Computed values

Q: What does PBEsol give for gallium arsenide (GaAs) (remark: without LO-TO splitting)?
A: The highest zone-center phonon frequency is 268 cm⁻¹.
Experiment gives GaAs (F-43m) a highest zone-centre phonon of 268.2 cm⁻¹ (far-infrared ellipsometry).

Task: estimate the rigid-ion Morse (force field) result for SnGeSiO6 [P2] (remark: without LO-TO splitting).
Answer: highest zone-center phonon frequency 1050 cm⁻¹

Q: What does PET-OMat-S (machine-learned potential) give for Nb₃VWC₅ [R3m] (remark: without LO-TO splitting)?
A: The highest zone-center phonon frequency is 647 cm⁻¹.

Q: What does PBEsol give for BaTiO₂S [P4/mmm] (remark: without LO-TO splitting)?
A: The highest zone-center phonon frequency is 374 cm⁻¹.

Task: estimate the PET-OMat-S (machine-learned potential) result for CdHgTe₂ [R3m] (remark: without LO-TO splitting).
Answer: highest zone-center phonon frequency 131 cm⁻¹

Task: estimate the GFN1-xTB (tight binding) result for silicon carbide (SiC) [R-3m] (+1.6% strain applied along the [11-20] axis) (remark: without LO-TO splitting).
Answer: highest zone-center phonon frequency 829 cm⁻¹
Experimentally, unstrained SiC (3C (zinc blende), F-43m) has a highest zone-centre phonon of 797.5 cm⁻¹ (292 K, FTIR reflectance).

Q: What does PET-OMAD-S (machine-learned potential) give for titanium monosilicide (TiSi) [Cmmm] (-2% strain applied along the [001] axis) (remark: without LO-TO splitting)?
A: The highest zone-center phonon frequency is 383 cm⁻¹.

Task: estimate the SevenNet-0 (machine-learned potential) result for Y₃NbO₇ [Cmmm] (remark: without LO-TO splitting).
Answer: highest zone-center phonon frequency 701 cm⁻¹

Task: estimate the PET-OMat-S (machine-learned potential) result for α-cristobalite-like carbon dioxide (remark: without LO-TO splitting).
Answer: highest zone-center phonon frequency 1225 cm⁻¹
Experiment gives CO2 (alpha-CO2 (cubic), Pa-3) a highest zone-centre phonon of 2344 cm⁻¹ (film, 65 K, infrared transmission spectroscopy).

Q: What does MACE-MPA-0 (machine-learned potential) give for BiPbO2 [P63/mmc] (remark: without LO-TO splitting)?
A: The highest zone-center phonon frequency is 431 cm⁻¹.

Task: estimate the PBE result for PbSn [R-3m] ((10-10) biaxial strain, ε = -1.5%) (remark: without LO-TO splitting).
Answer: highest zone-center phonon frequency 81 cm⁻¹

Q: What does GFN1-xTB (tight binding) give for InAlPAs [P3m1] (-1% biaxial strain in the (0001) plane) (remark: without LO-TO splitting)?
A: The highest zone-center phonon frequency is 415 cm⁻¹.